Simulation summary

B4PAsSb2 (space group R3m), neutral As-on-Sb antisite (site 2 of 2), 32-atom cell / r2SCAN / calculated widest band gap in the vicinity of the Fermi level: 0.751 eV / calculated E_LUMO − E_HOMO: 0.751 eV
K2ZnBr4 (space group P21/m), neutral Zn vacancy, 28-atom cell / PBE0 (remark: doubtful) / calculated widest band gap in the vicinity of the Fermi level: 2.986 eV
Cd₃Mg₂Te₅ (space group Cm, #8), neutral Mg-site vacancy (V_Mg) (site 2 of 2), 30-atom supercell / LDA / calculated widest band gap in the vicinity of the Fermi level: 1.160 eV / calculated E_LUMO − E_HOMO: 0.000 eV [measured: Cd0.6Mg0.4Te (alloy, F-43m): band gap 2.35 eV (film, 5 K)]
stannite SnCdCu₂S₄ (space group I4̄2m, #121), Pb-on-Cu substitution (Pb_Cu), 1/8 substitution / r2SCAN / calculated widest band gap in the vicinity of the Fermi level: 0.337 eV / calculated E_LUMO − E_HOMO: 0.000 eV [measured: undoped SnCdCu2S4 (stannite, I-42m): band gap 1.29 eV (direct)]
V₅O₁₂ (space group P1, #1) / WC (remark: doubtful) / calculated widest band gap in the vicinity of the Fermi level: 1.526 eV
Cd₂MgSeTe₂ (space group Imm2, #44), In-on-Cd substitution (In_Cd) (next to 2 Se and 2 Te), 1/10 substitution / LDA / calculated widest band gap in the vicinity of the Fermi level: 0.473 eV / calculated E_LUMO − E_HOMO: 0.000 eV
post-perovskite MgGeO₃ (space group Cmcm, #63), Pb-on-Mg substitution (Pb_Mg), 1/6 substitution / BLYP / calculated widest band gap in the vicinity of the Fermi level: 1.413 eV / calculated E_LUMO − E_HOMO: 1.413 eV [measured: undoped MgGeO3 (Pbca): optical gap 5.68 eV (polycrystal, 295 K, diffuse reflectance)]
CoAgK₂H₆ (space group P3̄m1, #164) / HSE06 / calculated widest band gap in the vicinity of the Fermi level: 3.375 eV / calculated E_LUMO − E_HOMO: 3.375 eV
RbClF (space group I4/mmm, #139), neutral F self-interstitial (Fᵢ), 30-atom supercell / HSE06 / calculated widest band gap in the vicinity of the Fermi level: 3.789 eV / calculated E_LUMO − E_HOMO: 0.823 eV / total spin moment per cell: 1 Bohr magnetons / highest spin moment of any atom: 0.640 Bohr magnetons
Zn₂OS (space group I4̄2d, #122), Se-on-O substitution (Se_O), 1/10 substitution / r2SCAN / calculated widest band gap in the vicinity of the Fermi level: 1.636 eV / calculated E_LUMO − E_HOMO: 1.636 eV [measured: ZnO0.5S0.5 (alloy): band gap 2.6 eV (film)]
pyrite-type GeN₂, P-on-N substitution (P_N), 1/16 substitution / LDA / calculated widest band gap in the vicinity of the Fermi level: 1.571 eV / calculated E_LUMO − E_HOMO: 1.571 eV
Sr2PbSnO6 (space group P21/c) / r2SCAN+rVV10 / calculated widest band gap in the vicinity of the Fermi level: 1.652 eV / calculated E_LUMO − E_HOMO: 1.652 eV
Zn₄Cd₃O₇ (space group Cm, #8) / HSE06 / calculated widest band gap in the vicinity of the Fermi level: 1.330 eV / calculated E_LUMO − E_HOMO: 1.330 eV
YAlCO (space group R-3m) / HSE06 / calculated widest band gap in the vicinity of the Fermi level: 1.291 eV / calculated E_LUMO − E_HOMO: 1.291 eV
Al₃Sc₅N₈ (space group P4mm, #99), neutral Sc-site vacancy (V_Sc) (site 3 of 4), 32-atom supercell / HSE06 / calculated widest band gap in the vicinity of the Fermi level: 0.556 eV / calculated E_LUMO − E_HOMO: 0.000 eV
GaIn₅N₆ (space group R3, #146) / HSE06 / calculated widest band gap in the vicinity of the Fermi level: 0.990 eV / calculated E_LUMO − E_HOMO: 0.990 eV
Sn₅S₆Se₄, As-on-S substitution (As_S) (site 2 of 3) in a sheet, 1/12 substitution / HSE06 / calculated widest band gap in the vicinity of the Fermi level: 1.270 eV / calculated E_LUMO − E_HOMO: 0.000 eV
Sc7NiCl12 (space group R-3) / PBEsol0 (remark: doubtful) / calculated widest band gap in the vicinity of the Fermi level: 1.775 eV / calculated E_LUMO − E_HOMO: 1.775 eV
SiO2 (space group C2/c), V substituting for Si (site 1 of 2), 4.17% V / PBEsol (remark: doubtful) / calculated widest band gap in the vicinity of the Fermi level: 3.454 eV [measured: undoped SiO2 (amorphous, fused silica): band gap 8.9 eV]
BiLuBa₂O₆ (space group C2/m, #12), Si-on-Bi substitution (Si_Bi), 1/4 substitution / r2SCANh / calculated widest band gap in the vicinity of the Fermi level: 2.341 eV / calculated E_LUMO − E_HOMO: 0.675 eV / total spin moment per cell: 1 Bohr magnetons / highest spin moment of any atom: 0.224 Bohr magnetons
AlGa₂InSb₄ (space group P4̄m2, #115), Pb-on-In substitution (Pb_In), 1/4 substitution / HSE06 / calculated widest band gap in the vicinity of the Fermi level: 0.350 eV / calculated E_LUMO − E_HOMO: 0.000 eV
Ag2CuPO4 (space group P1), neutral Ag vacancy (5-fold site), 32-atom cell / HSE06 / calculated widest band gap in the vicinity of the Fermi level: 0.992 eV / calculated E_LUMO − E_HOMO: 0.536 eV / total spin moment per cell: 0.999 Bohr magnetons / highest spin moment of any atom: 0.728 Bohr magnetons
Al₃Ga₂P₃Sb₂ (space group Imm2, #44), neutral P-on-Ga antisite (P_Ga), 30-atom supercell / TASK / calculated widest band gap in the vicinity of the Fermi level: 0.693 eV / calculated E_LUMO − E_HOMO: 0.693 eV
ZnMg₂BN₃ (space group P6₃/mmc, #194), neutral B-site vacancy (V_B), 42-atom supercell / r2SCAN / calculated widest band gap in the vicinity of the Fermi level: 0.580 eV / calculated E_LUMO − E_HOMO: 0.000 eV
AlGa₄As₄Sb (space group R3m, #160) / HSE06 / calculated widest band gap in the vicinity of the Fermi level: 0.529 eV / calculated E_LUMO − E_HOMO: 0.529 eV
NiRbC₂N₂Br (space group I4/mmm, #139), neutral Rb-site vacancy (V_Rb), 28-atom supercell / LDA+U / calculated widest band gap in the vicinity of the Fermi level: 1.726 eV / calculated E_LUMO − E_HOMO: 0.000 eV
CdF2 (space group P42/mnm), In substituting for Cd, 1 in 8 / r2SCAN / calculated widest band gap in the vicinity of the Fermi level: 3.288 eV / calculated E_LUMO − E_HOMO: 0.000 eV [measured: undoped CdF2 (cubic fluorite, Fm-3m): band gap 8.0 eV]
K₃BP₂ (space group C2/c, #15), neutral B-site vacancy (V_B), 24-atom supercell / SOGGA (remark: doubtful) / calculated widest band gap in the vicinity of the Fermi level: 0.563 eV
vacancy-ordered double perovskite Rb₂TeI₆ (space group P4/mnc, #128), neutral I-on-Te antisite (I_Te), 36-atom supercell / HSE06 / calculated widest band gap in the vicinity of the Fermi level: 0.942 eV / calculated E_LUMO − E_HOMO: 0.942 eV / total spin moment per cell: 1 Bohr magnetons / highest spin moment of any atom: 0.272 Bohr magnetons [measured: undoped Rb2TeI6 (P4/mnc): optical gap 1.46 eV (300 K, diffuse reflectance)]
MnK₆Te₄ (space group P6₃mc, #186) / r2SCAN+rVV10 / calculated widest band gap in the vicinity of the Fermi level: 1.752 eV / calculated E_LUMO − E_HOMO: 1.752 eV
Cd₃LiCsO₄ (space group Cm, #8), neutral O-site vacancy (V_O) (site 3 of 4), 27-atom supercell / HISS / calculated widest band gap in the vicinity of the Fermi level: 2.340 eV / calculated E_LUMO − E_HOMO: 2.340 eV
Ba2LaTaO6 (space group R-3), Hf substituting for Ba, 25% Hf / r2SCAN0 / calculated widest band gap in the vicinity of the Fermi level: 3.930 eV / calculated E_LUMO − E_HOMO: 2.105 eV